Calculated properties

1. KTlO [C2/m]: DFT (r2SCAN) atomic volume 23.5 Å^3/atom [experiment: volume 23.41 Å³/atom (diffraction)]
2. MoSe<sub>3</sub>Te<sub>3</sub>W<sub>2</sub> [P3m1], at 1 GPa: r²SCAN-L DOS within ~0.2 eV of E<sub>F</sub> 0.366 states/eV per atom
3. Mo2ReS4Se2 [Cm], +1.5% biaxial strain in the (001) plane: r²SCAN+D3(BJ) (remark: doubtful: the average over energy may be far from the value at the Fermi level itself, and can even change the other way) DOS within ~0.2 eV of E<sub>F</sub> 0.541 states/eV per atom
4. GeTaW [P-62m]: PET-OMat-S (machine-learned potential) modulus of rigidity (Hill average) 97.14 GPa, modulus of elasticity (Hill average) 254.3 GPa, elastic stiffness c11 354.8 GPa, elastic stiffness c12 175.5 GPa, elastic stiffness c13 159.9 GPa, elastic stiffness c33 305.1 GPa
5. Ti2Ni7 [C2/m]: DFT (r2SCAN) average distance from the Ti site to its 16 nearest neighbors 2.764 Å
6. GaAl2N3 [Amm2]: hybrid DFT (HSE06) calculated smallest direct gap 3.722 eV [experiment: GaAl2N3 (alloy, P63mc): band gap 4.87 eV (film, optical transmittance and reflectance)]
7. HgMgTe<sub>2</sub> [Pmn2<sub>1</sub>], uniaxial [010] strain of +1.5%: DFT (PBEsol) average electron effective mass 0.07 m_0
8. CrRbSe<sub>4</sub>Sn [P1]: LDA+U magnetic moment per atom 0.43 Bohr magnetons per atom
9. Cu<sub>2</sub>Ni [P-3m1]: BLYP calculated E<sub>g</sub> 0.00 eV
10. MgSnBr6 [P312]: PET-MAD-S 1.6 (machine-learned potential) atomic volume 28.3 Å^3/atom
11. Br<sub>5</sub>ClCrCs<sub>2</sub> [I4mm], +1.2% isotropic strain within the (001) plane: rev-vdW-DF2+U DOS within ~0.2 eV of E<sub>F</sub> 1.285 states/eV per atom, DOS spin polarization near E<sub>F</sub> 17.06 %, maximum local spin moment 3.128 μB
12. Mg<sub>7</sub>Sn [Fm-3m]: DFT (PBEsol) atomic volume 22.5 Å^3/atom
13. C5H10N10O2 [P-1], at 2 GPa: rVV10 (remark: doubtful) average electron effective mass 4.90 m_0
14. Ag<sub>2</sub>BaS<sub>2</sub>SeTeTi [P1]: SevenNet-l3i5 (machine-learned potential) atomic volume 29.0 Å^3/atom
15. Cd<sub>4</sub>S<sub>2</sub>SeTe [P3m1], uniaxial [0001] strain of -3%: DFT (r2SCAN) softest optical mode frequency at q = 0 (negative if unstable) 23.38 cm^-1
16. FeO<sub>6</sub>Sr<sub>2</sub>Ta [Fm-3m]: WC (remark: doubtful: it includes the strain energy of another functional's geometry) formation energy from the elements -2.67 eV/atom
17. Ba2Tl2O5 [Ima2]: PBEsol+D3 (remark: doubtful: it includes the strain energy of another functional's geometry) formation energy from the elements -1.77 eV/atom
18. CoY<sub>3</sub>Zn<sub>2</sub> [P4/mmm], at 1 GPa: PBEsol+SOC magnetic moment per atom 0.06 Bohr magnetons per atom
19. chalcopyrite As<sub>2</sub>CdGe, -1.2% isotropic strain within the (100) plane: B3LYP (remark: doubtful: the gap is so narrow that the bands may be crossed or inverted) calculated E<sub>g</sub> 0.13 eV [experiment: unstrained As2CdGe (I-42d): band gap 0.57 eV]
20. double perovskite Ba2YSbO6 [Fm-3m]: DFT (r2SCAN) (remark: doubtful) hole conductivity effective mass (directional harmonic mean) 1.372 m_0
21. Al<sub>5</sub>CoNiTi<sub>4</sub> [Pm], -2% isotropic strain within the (010) plane: DFT (r2SCAN) calculated E<sub>g</sub> 0.00 eV
22. LuY2Fe9 [R-3m]: SOGGA (remark: doubtful: it includes the strain energy of another functional's geometry) formation energy from the elements -0.06 eV/atom
23. MgMoN<sub>2</sub> [P3m1], P3m1 ordering, 25% unlike pairs: DFT (LDA) DOS within ~0.4 eV of E<sub>F</sub> 0.304 states/eV per atom
24. GaAlNBi [P3m1]: hybrid DFT (HSE06) (remark: doubtful) avg. Fermi velocity v<sub>F</sub> 9.541 10⁵ m/s
25. AsB<sub>5</sub>P<sub>2</sub>Sb<sub>2</sub> [P1], P1 ordering, 44% unlike pairs: AM05 (remark: doubtful: it includes the strain energy of another functional's geometry) total energy with respect to the C2-ordered phase 7.657 meV atom⁻¹
26. ScPdCu3Ni [R3m], +0.5% biaxial strain in the (0001) plane: PET-OMat-S (machine-learned potential) atomic volume 13.6 Å^3/atom
27. IrTi<sub>5</sub> [P4/mmm]: DFT (PBEsol) formation energy from the elements -0.31 eV/atom
28. AsSb [P2<sub>1</sub>/m]: HSE12s calculated E<sub>g</sub> 0.00 eV [experiment: AsSb (R3m): band gap 0 eV (metallic, no gap)]
29. S<sub>5</sub>SeTiZr<sub>2</sub> [Cm], -1.5% isotropic strain within the (001) plane: rev-vdW-DF2 onset energy of strong light absorption (abs. coeff. 10/μm) 1.147 eV, power reflection coefficient at 589 nm 43.43 %, RI at 589 nm 3.394, optical extinction coefficient at a wavelength of 589 nm 2.166, RI at 193 nm 1.642, optical extinction coefficient at a wavelength of 193 nm 1.992
30. Ge<sub>2</sub>H<sub>2</sub>S<sub>3</sub> [R-3], at 1.5 GPa: rev-vdW-DF2 atomic volume 18.8 Å^3/atom
31. CdLaPSe [R-3m], in the LaCdPS lattice: hybrid DFT (HSE06) calculated smallest direct gap 1.226 eV
32. AlCuS<sub>2</sub> [R3m]: DFT (LDA) atomic volume 16.0 Å^3/atom [experiment: AlCuS2 (I-42d): volume 18.57 Å³/atom (diffraction)]